Computed values

Formula	Space group	System	expt.	Theory	Ionization energy [eV]
β-GaS	P63/mmc	sheet, 1 layer	GaS (P63/mmc): ionisation energy = 6.5 eV (ultraviolet photoemission in ultrahigh vacuum)	LDA	6.43
HfZrSnSe6	-	sheet	-	PBEsol	5.74